First-principles data

PET-OMat-S (machine-learned potential) run on HfZr2PdNiCuAl3 in Pm finished: volume = 17 Å³ per atom
r2SCAN+D4 run on tetragonal AgCuAl3 intermetallic in I4mm finished: volume = 15 Å³ per atom
r2SCAN run on monoclinic TaMoRu2Ni2Si6 in Cm finished: volume = 15 Å³ per atom
SevenNet-l3i5 (machine-learned potential) run on tetragonal CsRbPdH4 (cesium rubidium palladium hydride) in P-4n2 finished: volume = 24 Å³ per atom
MACE-MPA-0+D3(BJ) (machine-learned potential) run on orthorhombic Hg2ZnO3 (mercury zinc oxide) in Cmc21 finished: volume = 16 Å³ per atom
HSE06 run on KIn2F7 in Cmmm finished: volume = 15 Å³ per atom [measured: KIn2F7 (P21/m): volume 14.44 Å³/atom (diffraction)]
r2SCAN run on hexagonal TiPdIn intermetallic in P-62m (remark: doubtful) finished: volume = 17 Å³ per atom
r2SCAN run on FePd8CuNi in Cm finished: volume = 14 Å³ per atom
rVV10 run on monoclinic ScBiSe3 (scandium bismuth selenide) in Cm finished: volume = 27 Å³ per atom
r2SCAN+D3(BJ) run on orthorhombic W2VSnS8 (tungsten vanadium tin sulfide) in Imm2 finished: volume = 19 Å³ per atom
HISS run on triclinic Li3Hg2In3Se6S2 in P1 finished: volume = 26 Å³ per atom
SevenNet-0 (machine-learned potential) run on polar orthorhombic zirconia finished: volume = 12 Å³ per atom [measured: volume 11.28 Å³/atom (diffraction)]
EAM (force field) run on tetragonal MoPt3Cu2 intermetallic in P4/mmm finished: volume = 14 Å³ per atom
PBEsol run on RuZnO4 in P2/c finished: volume = 10 Å³ per atom
HSE06 run on orthorhombic Ga2BAs2Sb in Imm2 finished: volume = 21 Å³ per atom
PBEsol run on tetragonal HfIrNi2Ge2 (hafnium iridium nickel germanide) in P4mm finished: volume = 14 Å³ per atom